Calculated properties

Task: estimate the r²SCAN+SOC result for monoclinic PtPdZr4Si4 [C2/m].
Answer: calculated bandgap energy 0.00 eV

Q: What does hybrid DFT (HSE06) give for trigonal Mo4NbV [P-3m1] (remark: without LO-TO splitting)?
A: The highest Γ-point phonon frequency is 306 1/cm.

Q: What does hybrid DFT (HSE06) give for tetragonal V2BiInO8 [I-4m2]?
A: The volume per atom is 13.2 Å³ per atom.

Task: estimate the PET-OMAD-S (machine-learned potential) result for MgPbSn2Te4 [P2/m].
Answer: volume per atom 30.5 Å³ per atom

Q: What does r²SCAN+rVV10 give for orthorhombic PtIrNiNb [Pmmm]?
A: The heat of formation is -0.52 eV atom⁻¹.

In the lab, unstrained NiBaO3 (P63/mmc) shows a volume of 13.20 Å³/atom (diffraction).
Task: estimate the DFT (PBEsol) result for 2H-NiBaO3 (+3% isotropic strain within the (0001) plane).
Answer: volume per atom 13.6 Å³ per atom

Q: What does PET-MAD-S 1.6 (machine-learned potential) give for rhombohedral ordered SnSe0.75Te0.25 [R-3m] (at the lattice parameters of Pb4Se3Te)?
A: The lowest optical-branch frequency at the BZ center (negative for an imaginary mode) is -69.37 1/cm.

Task: estimate the DFT (PBEsol) result for TiMo2 [Cmcm] (remark: without LO-TO splitting).
Answer: highest Γ-point phonon frequency 289 1/cm

Task: estimate the DFT (PBEsol) result for IrZnIn2 [P63/mmc].
Answer: bulk modulus B0 129 GPa

Task: estimate the rigid-ion Morse (force field) result for rhombohedral Sn2ScLiO6 [R3] (under uniaxial strain of -2.4% in the [0001] direction).
Answer: volume per atom 11.4 Å³ per atom

Q: What does DFT (r2SCAN) give for orthorhombic Zn4CdSeTe4 [Imm2]?
A: The calculated minimum vertical band gap is 1.525 eV.

Q: What does optPBE-vdW give for KHSe [R3m]?
A: The volume per atom is 26.2 Å³ per atom.

Q: What does DFT (r2SCAN) give for tetragonal In2SrS4 [I422] (remark: without LO-TO splitting)?
A: The highest Γ-point phonon frequency is 356 1/cm.

Task: estimate the DFT (r2SCAN) result for trigonal Ga3InP3Sb [P3m1] (under an applied pressure of 1 GPa).
Answer: lowest optical-branch frequency at the BZ center (negative for an imaginary mode) 43.96 1/cm

Q: What does DFT (LDA) give for MgZn4S4Te [R3m] (remark: doubtful: the gap is so narrow that the bands may be inverted)?
A: The me* is 0.13 m_0.

Task: estimate the r²SCAN+D3(BJ)-ATM result for ZrNbWPd [Immm].
Answer: volume per atom 17.2 Å³ per atom

Task: estimate the PET-OMat-S (machine-learned potential) result for BaCaZnAs2 [Cmc21].
Answer: volume per atom 27.4 Å³ per atom

Q: What does GAM give for Sr2HfPtO6 [C2/m] (remark: doubtful)?
A: The hole eff. mass (directional harmonic avg.) is 3.705 m_0.

Task: estimate the vdW-DF-cx result for hexagonal ordered W0.5Mo0.5S2 [P-6m2] (+3% isotropic strain within the (0001) plane).
Answer: energy relative to the unstrained structure 26.66 meV/atom and mean in-plane stress σ∥ (positive = tensile) 7.874 GPa

Q: What does HSE12+SOC give for tetragonal Ni2ZrB2 [I4/mmm]?
A: The density of states N(E) averaged over approximately EF ± 0.2 eV is 0.337 states/eV per atom.

Task: estimate the rVV10 result for trigonal MoZrSe3Te [P3m1] (+1% isotropic strain within the (0001) plane).
Answer: lowest optical-branch frequency at the BZ center (negative for an imaginary mode) 17.70 1/cm

Q: What does DFT (r2SCAN) give for orthorhombic Ti2WVSi4 [Pmm2]?
A: The density of states N(E) averaged over approximately EF ± 0.2 eV is 0.521 states/eV per atom.

Task: estimate the AM05 result for tetragonal V3NbLu4Si4 [I-42m] (remark: doubtful: it includes the strain energy of another functional's geometry).
Answer: heat of formation -0.62 eV atom⁻¹

Q: What does rVV10 give for tetradymite-type Bi2Te2Se [R-3m] (under uniaxial strain of +1.5% in the [1-100] direction)?
A: The volume per atom is 34.2 Å³ per atom.

Task: estimate the mBEEF result for monoclinic ordered KI0.5Br1.5 [C2/m] (remark: doubtful).
Answer: hole eff. mass (directional harmonic avg.) 3.303 m_0

Q: What does DFT (r2SCAN) give for tetragonal NbTiSi2As2 [P4mm]?
A: The electrical resistivity at 300 K is 26.7 μΩ·cm.

Task: estimate the SevenNet-0 (machine-learned potential) result for orthorhombic V2NbTaO10 [Amm2].
Answer: volume per atom 16.4 Å³ per atom

Task: estimate the hybrid DFT (HSE06) result for orthorhombic Al2InAs3 [Imm2] (-3.6% isotropic strain within the (001) plane).
Answer: volume per atom 23.6 Å³ per atom

Q: What does r²SCAN+D3(BJ) give for tetragonal Nb4Si3GeSe4 [I-42m]?
A: The density of states N(E) averaged over approximately EF ± 0.4 eV is 0.410 states/eV per atom.

Task: estimate the r²SCAN+rVV10 result for rhombohedral CuNiIrBa [R3m] (-0.8% isotropic strain within the (0001) plane).
Answer: calculated bandgap energy 0.00 eV

Task: estimate the hybrid DFT (HSE06) result for tetragonal RuMoSi [I4mm] (remark: doubtful: it includes the strain energy of another functional's geometry).
Answer: heat of formation -0.46 eV atom⁻¹

Task: estimate the DFT (r2SCAN) result for tetragonal Ni3RuY4 [P4/mmm].
Answer: electrical resistivity at 300 K 10.8 μΩ·cm